First-principles data

## rhombohedral Au9In3Bi2Sb in R3, P = 2 GPa
PBEsol results
mean atomic volume: 21.7 Å3/atom

## BaAuSn3 in I4mm, -3% biaxial strain in the (001) plane
LDA results
theoretical energy gap: 0.00 eV

## cubic Zn3CdIr4Rh4Al4 in P-43m, same cell size and shape as Mg3CdIr4Rh4Al4
SOGGA results
remark: doubtful
density of states N(E) averaged over approximately EF ± 0.4 eV: 0.354 states/eV per atom

## tetragonal Ba2ScAgO4 in P4/mmm
LMBJ results
remark: doubtful
conduction-band effective mass: 1.79 m_0

## orthorhombic NbNi2CoAl2 in Pmma
r2SCAN+rVV10 results
theoretical energy gap: 0.00 eV

## cubic Li9NS3 in Pm-3m
LAK results
theoretical Eg (direct): 3.264 eV

## BaCaPb4 in Pnma, +4.5% biaxial strain in the (010) plane, other dimensions held
HSE06 results
density of states N(E) averaged over approximately EF ± 0.4 eV: 0.457 states/eV per atom
strain energy Es: 27.14 meV/atom
mean in-plane stress (negative in compression): 2.408 GPa

## monoclinic NbMoCo in Cm, P = 5 GPa
HSE06 results
density of states N(E) averaged over approximately EF ± 0.4 eV: 0.619 states/eV per atom

## trigonal MgCeNi2P2 in P-3m1
PBEsol results
density of states N(E) averaged over approximately EF ± 0.2 eV: 0.676 states/eV per atom

## tetragonal Mo8Pd in I4/mmm
r2SCAN results
theoretical density: 10.30 g/cm3
mean nearest-neighbor separation: 2.683 Å
cell parameter a: 9.429 Å
c lattice constant: 3.169 Å
average distance from the Pd site to its 8 nearest neighbors: 2.787 Å

## tetragonal FeIr2Al4 in I4/mmm
r2SCAN results
density of states N(E) averaged over approximately EF ± 0.4 eV: 0.284 states/eV per atom

## trigonal TaNb2S3Se3 in P3m1
r2SCAN+D3(BJ) results
mean atomic volume: 20.6 Å3/atom

## Cr4Ru in I4/m
PBEsol+DMFT results
largest persistent d-electron local moment in the paramagnet: 0.245 μ_B
largest instantaneous d-shell magnetic moment: 1.967 μ_B
quasiparticle mass renormalisation: 1.285

## MgCd2S3 in P3m1
PBEsol results
conduction-band effective mass: 0.16 m_0

## IrCuO4 in Cmmm
PBEsol results
remark: doubtful
Voigt–Reuss–Hill shear modulus: 52.33 GPa
VRH-averaged elastic modulus E: 143.4 GPa
Voigt-Reuss-Hill Poisson ratio ν_VRH: 0.370
polycrystalline P-wave velocity: 5.422 km/s
vt (polycrystal): 2.461 km/s
Debye characteristic temperature from elastic data: 380.4 K

## wurtzite CdTe
PBEsol results
remark: without LO-TO splitting
highest-frequency Γ mode without LO–TO splitting: 145 cm-1
experimental value: CdTe (F-43m): highest zone-centre phonon = 141 cm⁻¹ (Raman scattering)

## tetragonal Ta3NbMo2 in I4/mmm, ordered I4/mmm structure with 67% unlike-atom pairs
PET-OMAD-S (machine-learned potential) results
mean atomic volume: 16.7 Å3/atom

## trigonal GeSb4Se7 in P-3m1
rev-vdW-DF2 results
bulk modulus: 41 GPa

## monoclinic Cs2KHSe2O8 in C2/m
GW (G₀W₀@HSE06) results
theoretical energy gap: 7.92 eV

## monoclinic SbTeSe3 in P21/m
r2SCAN+D4 results
remark: doubtful: it includes the strain energy of another functional's geometry
formation energy: -0.04 eV/atom

## tetragonal Mg2ZrTiPd4Bi4 in I-4
PBEsol results
mean atomic volume: 21.8 Å3/atom

## monoclinic CdZnSSe in P2/m
PET-OMat-S (machine-learned potential) results
mean atomic volume: 20.3 Å3/atom

## rhombohedral Ga2S2Te in R-3m, biaxial ε∥ = -3%, (0001) plane
rev-vdW-DF2 results
mean atomic volume: 21.0 Å3/atom

## cubic TiMnIrGe in F-43m
RPA@r2SCAN results
formation energy: -0.58 eV/atom